NbCl5 (C2/m): calculated and measured properties

Formation energy: calculated: r2SCAN+rVV10 -1.579 eV/atom | experiment: -797.7 kJ/mol, or -1.378 eV per atom (formation enthalpy, at 298 K); -797.1 kJ/mol, or -1.377 eV/atom (formation enthalpy, 298 K)